| Crystal | Space group | Case | Theory | Result | expt. |
|---|---|---|---|---|---|
| NbSiS2Br6 | P-1 | - | r2SCAN+D4 | density 3.55 g/cm³; E_hull (compound itself excluded from the hull) 7 meV per atom | - |
| monoclinic cesium chromium tribromide | C2/c, #15 | - | r2SCAN+U+rVV10 | theoretical lowest direct bandgap 1.34 eV | - |
| tetragonal pentaniobium trisilicide | I4/mcm, #140 | - | r2SCAN | theoretical energy gap 0.0 eV | band gap 0 eV (metallic, no gap) |
| monoclinic Ni₃NaO₆ | C2/m, #12 | - | r2SCAN+U | density 4.27 g/cm³; E_hull (compound itself excluded from the hull) 12 meV per atom | - |
| tetragonal Be₇NiC₂ | I4/mmm, #139 | no spin | r2SCAN | cell volume per atom 7 A^3/atom | - |
| MnRe2O8 | P-3m1 | - | r2SCAN+U | density 4.92 g/cm³; E_hull (compound itself excluded from the hull) -94 meV per atom | MnRe2O8 (phase not stated): density 5.12 g/cm³ |
| hexagonal molybdenum dinitride | P6₃/mmc, #194 | - | r2SCAN | bulk modulus B 349 GPa | MoN2 (3-layer polytype, R3m): bulk modulus 77 GPa (powder, 300 K, synchrotron XRD in diamond-anvil cell) |
| rhombohedral VNi₃Li₂O₈ | R3m, #160 | - | r2SCAN | heat of formation -1.6 eV/atom | - |
| orthorhombic barium cuprate | Cmcm, #63 | - | constrained RPA (on PBEsol's bands without spin) | cRPA Hubbard U for the frontier d bands 2.7 eV; U/W (cRPA, frontier d bands) 3.04; interionic electron-transfer cost normalised to the hopping-induced spread of the orbitals 4.11 | - |
| cubic Al₂HgS₄ | Fd3̄m, #227 | - | r2SCAN | density 4.63 g/cm³; E_hull (compound itself excluded from the hull) 19 meV per atom; E_coh 3.75 eV/atom | density 4.68 g/cm³ (spinel, metastable high-pressure phase, X-ray density) |
| CuAlP2Se6 | P31c | - | r2SCAN+rVV10 | magnetic moment 0.0 μB/atom | - |
| triclinic molybdenum tetrachloride | P1̄, #2 | - | r2SCAN+U+rVV10 | heat of formation -1.0 eV/atom | MoCl4 (phase not stated): formation enthalpy -114.8 kcal/mol (298 K) |
| cubic ReTiLiAs | F4̄3m, #216 | - | r2SCAN | magnetic moment 0.1 μB/atom | - |
| tetragonal Ir₅Y₂B₄ | P4/mmm, #123 | - | r2SCAN | magnetic moment 0.0 μB/atom | - |
| orthorhombic Fe₂RbS₃ | Cmcm, #63 | - | r2SCAN | max. atomic moment 3.09 μB; saturation magnetization 0.00 T; ferromagnetic stabilization energy relative to the lowest competing magnetic order -513 meV per magnetic atom | - |
| 2H-tungsten diselenide | P6₃/mmc, #194 | - | r2SCAN+rVV10 | heat of formation -0.6 eV/atom | formation enthalpy -185.3 kJ/mol (298 K) |
| Gd6IrAu2 | P-62m | - | r2SCAN | max. atomic moment 7.48 μB; saturation magnetization 2.38 T; absolute spin polarisation at the Fermi level 45 %; ferromagnetic stabilization energy relative to the lowest competing magnetic order 22 meV per magnetic atom | - |
| monoclinic ferrous oxide | C2/c, #15 | - | r2SCAN+U | transport spin polarization for the optimal current direction 0.0 %; maximum altermagnetic splitting ΔE_max 0.00 eV; mean altermagnetic band splitting 0.000 eV; altermagnetic (AM) stabilisation energy ΔE = min(E_non-AM) − min(EAM) -2.0 meV per magnetic atom | - |
| EuSiF6 | R-3 | - | r2SCAN | cell volume per atom 14 A^3/atom | - |
| tetragonal ZnSO₂ | I4̄2d, #122 | - | PBE | magnetic moment 0.0 μB/atom | - |
| rhombohedral AuTl₂Br₃ | R3̄, #148 | - | HSE06 | theoretical energy gap 2.7 eV | - |
| monoclinic N₂S₅Cl₈O₄ | C2, #5 | - | r2SCAN+D4 | magnetic moment 0.0 μB/atom | - |
| Mn4CoGe4 | Pmm2 | - | r2SCAN | heat of formation -0.1 eV/atom | - |
| cubic Be₂Fe | Fd3̄m, #227 | - | r2SCAN | density 4.73 g/cm³; E_hull (compound itself excluded from the hull) 6 meV per atom; E_coh 4.31 eV/atom; DOS at EF 0.31 per eV per atom | Be2Fe (P63/mmc): density 4.632 g/cm³ (X-ray density) |
| rock salt magnesium sulphide | - | - | r2SCAN | density 2.66 g/cm³; E_hull (compound itself excluded from the hull) -842 meV per atom; E_coh 4.01 eV/atom | density 2.66 g/cm³ (NaCl type), cohesive energy 185 kcal/mol (six-coordinate structure) |
| orthorhombic MnLa₂As₂Se | Pmmn, #59 | - | r2SCAN | heat of formation -1.6 eV/atom | - |
| rhombohedral gadolinium oxyhydroxide | R3m, #160 | - | r2SCAN+rVV10 | density 5.96 g/cm³; E_hull (compound itself excluded from the hull) 122 meV per atom; E_coh 5.79 eV/atom | - |
| triclinic Be₃H₄Cl₂ | P1, #1 | - | HSE06 | cell volume per atom 13 A^3/atom | - |
| monoclinic LiLa₂O₆As | C2, #5 | - | r2SCAN | density 5.41 g/cm³; E_hull (compound itself excluded from the hull) 41 meV per atom; E_coh 5.75 eV/atom | - |
| orthorhombic BeZrSi | Pnma, #62 | - | r2SCAN | cell volume per atom 14 A^3/atom | - |
| Cu3AuZn4 | Im-3m | - | r2SCAN | theoretical energy gap 0.0 eV | - |
| rhombohedral ordered Hf₀.₇₅Ti₀.₂₅ | R3m, #160 | - | r2SCAN | heat of formation 0.1 eV/atom | - |